Computed values

Task: estimate the DFT-HSE06 result for orthorhombic NaSi₃Ge₃ (#36).
Answer: cell volume per atom 20.3 A^3/atom

Task: estimate the DFT-PBEsol result for Na5InS4 (P21/m).
Answer: cell volume per atom 23.0 A^3/atom

Q: What does DFT-PBEsol give for beta-Y2NCl3 (C2/m)?
A: The cell volume per atom is 22.2 A^3/atom.
Experimentally, it has a volume of 21.86 Å³/atom (diffraction).

Q: What does r2SCAN+SOC give for tetragonal SrLa₂S₂F₄ (#139)?
A: The cell volume per atom is 18.1 A^3/atom.